DFT results

GGA-PBEsol predicts that monoclinic Cu1 La1 S2 (P2₁/c) (-1% [010] uniaxial strain) has a volume of 20 Å³ per atom. In the lab, unstrained Cu1 La1 S2 (P21/c) shows a volume of 20.70 Å³/atom (diffraction).
PET-OMAD-S (machine-learned potential) gives tetragonal Ge2 Pb1 Si1 (P4̄m2) (chemically ordered, P4̄m2) a volume of 26 Å³ per atom.